Cd3Hg3S2Se4 (space group #156) / M11 / calculated bandgap energy 4.81 eV
ScNbN2 (space group P-6m2) / PBEsol / density of states within about 0.4 eV of the Fermi energy 0.192 states/eV per atom / ΔE vs. P63/mmc order 168.8 meV/atom
Cd2ZnTe3 (space group #156) / PBEsol / calculated bandgap energy 0.66 eV
V2RuIrRh8 (space group C2/m), +3.6% shear strain between [100] and [010] / HSE12s / calculated bandgap energy 0.00 eV
Ni3Fe (space group #139) / PET-OMat-S (machine-learned potential) / bulk modulus B 169 GPa
Ge2Si7C (space group #160) / PET-OMat-S (machine-learned potential) / average volume per atom 19.1 Å³ per atom
titanium monosilicide (space group #221) / PBEsol (remark: doubtful: the cell is unstable against strain in DFT) / elastic tensor component C11 -79.31 GPa / elastic tensor component C12 243.1 GPa / elastic tensor component C44 -134.0 GPa
ordered Ge0.25Si0.75 (space group #59) / r2SCAN / a-axis lattice constant 3.884 Å / cell length b 7.765 Å / c lattice constant 5.488 Å / mass density 3.148 g/cm^3 / mean distance to the closest neighbouring atom 2.361 Å
inverse trirutile WV2O6 / r2SCAN / a-axis lattice constant 4.621 Å / c lattice constant 8.867 Å / mass density 6.696 g/cm^3 / mean distance to the closest neighbouring atom 1.936 Å / minimum first-shell distance around O 1.928 Å / maximum distance from O to its first-shell neighbors 2.014 Å; vs expt.: a = 4.621, c = 8.896 Å (diffraction), density 6.64 g/cm³ (trirutile, powder, X-ray density)
Ca2Au4Zn3Ga (space group P-4m2), -1.5% uniaxial strain along [110] / r2SCAN (remark: doubtful) / density of states within about 0.2 eV of the Fermi energy 0.398 states/eV per atom
Pt3BiSb2 (space group #63) / HSE06 / average volume per atom 21.3 Å³ per atom
V3PdCu (space group #107), biaxial ε_∥ = -1.5%, (001) plane / r2SCAN / average volume per atom 13.1 Å³ per atom